Computed values

| crystal | symmetry | system | functional | result | expt. |
|---|---|---|---|---|---|
| demicheleite-(Br) (BiSBr) | No. 62 | Pb-for-Bi substitution (PbBi), 1 in every 8 substituted | PBE+D3(BJ) | ΔE_sub 0.9 eV | - |
| CdI2-type SnSe2 | - | In-for-Sn substitution (InSn), 1 in every 9 substituted | PBE+D3(BJ) | ΔE_sub 0.4 eV | - |
| beta-brass (CuZn) | No. 221 | (110) slab, thickness t = 12.4 Å | GGA-PBEsol | specific surface energy 1.4 J m-2 | - |
| MoCrS4 | No. 187 | As-for-S substitution (AsS) (next to 3 Cr), 25% As doping | B3LYP | calculated widest band gap in the vicinity of the Fermi level 0.419 eV; calculated E_LUMO − E_HOMO 0.419 eV; net magnetic moment of the simulation cell (spin only) 1 μB; largest local magnetic moment (spin contribution) 1.458 μB | - |
| Ni2Si | No. 225 | - | GGA-PBEsol | electronic density of states near the Fermi level (within about 0.2 eV) 0.708 states/eV per atom; average Fermi velocity 4.357 10⁵ m/s | - |
| Si | - | - | rSCAN | calculated band gap 0.8 eV | band gap = 1.17 eV (diamond cubic, 0 K, literature experimental gap versus temperature) |
| WMo3Ge4Si4 | No. 99 | - | GGA-PBE | cell length a 4.641 Å; c-axis length 8.087 Å | - |
| A15 Zr3Sn | Pm-3n | - | r²SCAN+rVV10 | electronic density of states near the Fermi level (within about 0.4 eV) 1.175 states/eV per atom | - |
| Na2LaLuO4 | No. 119 | - | GGA-PBE | static k value 30 | - |
| TiVSi4 | No. 22 | - | GGA-PBE | cell length a 4.694 Å; lattice parameter b 8.127 Å; c-axis length 8.457 Å; mass density 4.347 g/cm³; avg. NN distance r_NN 2.501 Å; mean Ti–neighbor distance (10 nearest neighbors) 2.634 Å | - |
| ordered LiCl0.5Br0.5 | No. 123 | neutral Li self-interstitial (Li(i)), 32 atoms per supercell | GGA-PBE | net magnetic moment of the simulation cell (spin only) 1 μB; largest local magnetic moment (spin contribution) 0.059 μB | - |
| rock-salt InSe | No. 225 | - | GGA-PBE | volume per atom 26 Å³ per atom | - |
| ordered Zr0.5Ti0.5C | No. 166 | neutral Ti vacancy (VTi), 28 atoms per supercell | GGA-PBEsol | electronic density of states near the Fermi level (within about 0.4 eV) 0.285 states/eV per atom | - |
| CsCl-type SiRu | - | (110) slab, thickness t = 4.1 Å | RPBE | work function 4.7 eV | - |
| AlB2-type YSi2 | - | Ge-for-Si substitution (GeSi), 12.5% Ge doping | GGA-PBEsol | cell length a 4.111 Å; c-axis length 3.872 Å; mean dopant–neighbour distance over the 3 closest atoms 2.433 Å; atomic volume change ΔΩ/Ω_0 1.417 % | - |
| ordered InSb0.25As0.75 | No. 111 | Se-for-As substitution (SeAs) (site 1 of 2), doped with 16.7% selenium and biaxially strained by +3% in the (001) plane | GGA-PBEsol | cell length a 6.370 Å; c-axis length 6.075 Å; mean dopant–neighbour distance over the 4 closest atoms 2.782 Å; atomic volume change ΔΩ/Ω_0 1.213 % | - |